With TPSS, we obtain for K6Fe2O5 (Cm) a largest local spin magnetic moment μ_spin of 3.280 Bohr magnetons.
With r2SCAN meta-GGA, we obtain for monoclinic Sr2ScRuO6 (C2/m, no. 12) (remark: not the ground state) a largest local spin magnetic moment μ_spin of 1.766 Bohr magnetons. In the lab, Sr2ScRuO6 (P21/c) shows an ordered moment of 1.97 μB (for Ru, 3 K, neutron powder diffraction).